{"formula": "Ru2AlGa", "sg": "P4/mmm", "xc": "LDA", "volume [Å³/atom]": 13.0}
{"formula": "Hg6S2Te3Se", "sg": "P1", "xc": "LDA", "volume [Å³/atom]": 29.6}
{"formula": "MgTiPtCu", "sg": "F-43m", "xc": "EAM (force field)", "volume [Å³/atom]": 16.5}
{"formula": "CuSiPS", "sg": "R3m", "xc": "GGA-PBEsol", "volume [Å³/atom]": 17.4}
{"formula": "ScGeTe", "sg": "P4/nmm", "xc": "TM", "volume [Å³/atom]": 21.3}
{"formula": "La2Rh2Ag", "sg": "P2/m", "case": "-2.4% (001) biaxial strain", "xc": "HSE12s", "volume [Å³/atom]": 23.1}
{"formula": "Li3H3I2ClBr3", "sg": "Cm", "case": "+1% (001) biaxial strain", "xc": "GGA-PBEsol", "volume [Å³/atom]": 24.8}
{"formula": "NiWO4", "sg": "P2/c", "xc": "BEEF-vdW", "remark": "not the ground state", "volume [Å³/atom]": 11.1, "experimental value": "volume 10.65 Å³/atom (diffraction)"}
{"formula": "Cr3Si-type Ti3Pt", "case": "-1% (111) biaxial strain", "xc": "LDA", "volume [Å³/atom]": 14.9, "experimental value": "unstrained Ti3Pt (Pm-3n): volume 15.91 Å³/atom (diffraction)"}
{"formula": "LaRh2Ge2", "sg": "I4/mmm", "xc": "r²SCAN", "volume [Å³/atom]": 18.7}
{"formula": "LaCo3Al2", "sg": "P6/mmm", "xc": "GGA-PBEsol", "volume [Å³/atom]": 15.0}
{"formula": "ZnGeAs2 (zinc germanium diarsenide)", "sg": "C2", "xc": "GGA-PBEsol", "volume [Å³/atom]": 22.4, "experimental value": "ZnGeAs2 (I-42d): volume 22.40 Å³/atom (diffraction)"}
{"formula": "Mg5S4Te", "sg": "I-4m2", "xc": "HSE", "volume [Å³/atom]": 24.6}
{"formula": "1T-silicon ditelluride", "case": "[11-20] axis strained uniaxially by +2%", "xc": "rVV10", "volume [Å³/atom]": 28.8}
{"formula": "Ga2SiTe", "sg": "I-42d", "case": "[001] axis strained uniaxially by +1%", "xc": "GGA-PBEsol", "volume [Å³/atom]": 25.6}
{"formula": "PbHfO3 (lead hafnium oxide)", "sg": "C2/m", "xc": "GGA-PBEsol", "volume [Å³/atom]": 15.0, "experimental value": "PbHfO3 (Pbam): volume 14.12 Å³/atom (diffraction)"}